First-principles data

Task: estimate the r2SCAN+rVV10 result for germanium substituting for aluminum in ordered In0.5Al0.25Ga0.25S0.25Se0.75 (P3m1, No. 156) (1/4 substitution) (remark: doubtful: it includes the strain energy of another functional's geometry).
Answer: substitutional energy 2.13 eV

Task: estimate the PBEsol+D3 result for a neutral lattice vacancy in t-selenium (27-atom supercell, elemental reference states) (remark: doubtful: it includes the strain energy of another functional's geometry).
Answer: E_form 1.50 eV

Task: estimate the hybrid DFT (HSE06) result for Al2InGa3Sb6 (P31m, No. 157).
Answer: theoretical band gap 0.65 eV

Task: estimate the DFT (PBEsol) result for a (100) slab of η2-AlCu (thickness t = 10.8 Å).
Answer: work function φ 4.12 eV

Q: What does DFT (PBEsol) give for powellite (calcium molybdate)?
A: The volume per atom is 12.8 Å³ per atom.
In experiments on it, the volume is 12.98 Å³/atom (diffraction).

Task: estimate the PBE+D3(BJ) result for MoSeTe (Pm, No. 6).
Answer: formation enthalpy -0.40 eV/atom

Q: What does DFT (PBE) give for a neutral oxygen vacancy (next to 2 Sb and 1 Ta) in TaSbO5 (Pm, No. 6) (28-atom supercell, elemental reference states) (remark: doubtful: it includes the strain energy of another functional's geometry)?
A: The E_form is 3.16 eV.

Task: estimate the DFT (r2SCAN) result for the (001) surface of rutile VO2 (P42/mnm) (4.2 Å film) (remark: doubtful: it includes the strain energy of another functional's geometry).
Answer: surface energy per unit area 1.80 J/m2

Task: estimate the DFT (PBEsol) result for a (100) slab of HfTiN (Cmmm, No. 65) (thickness t = 13.9 Å).
Answer: theoretical band gap 0.00 eV

Q: What does DFT (r2SCAN) give for titanium substituting for tungsten (site 1 of 3) in TaW3GeSi7 (Cm, No. 8) (11.1% Ti doping)?
A: The density of states within about 0.4 eV of the Fermi energy is 0.221 states/eV per atom.

Task: estimate the MACE-MPA-0+D3(BJ) (machine-learned potential) result for a (11-20) slab of ordered Mg0.5Cd0.5S0.5Se0.5 (P3m1, No. 156) (thickness t = 8.3 Å).
Answer: surface energy per unit area 0.54 J/m2

Task: estimate the DFT-LDA result for a thin (110)-oriented layer of aluminum arsenide (thickness ≈ 12 Å).
Answer: IP 5.39 eV

Task: estimate the RPBE result for a (110) slab of niobium phosphide (I41md, No. 109) (thickness t = 5.9 Å).
Answer: work function φ 3.45 eV

Q: What does DFT (r2SCAN) give for a neutral platinum antisite on the nickel site (4-fold site) in Pt3Pd2Ni3Si4 (Pm, No. 6) (24-atom supercell, elemental reference states) (remark: doubtful: it includes the strain energy of another functional's geometry)?
A: The E_form is -0.38 eV.

Q: What does PET-OMat-S (machine-learned potential) give for the (010) surface of MnP-type PdSi (Pnma) (5.2 Å film)?
A: The surface energy per unit area is 1.17 J/m2.

Q: What does DFT (PBE) give for KTiSe2 (R3m, No. 160) (remark: doubtful: it includes the strain energy of another functional's geometry)?
A: The formation enthalpy is -1.16 eV/atom.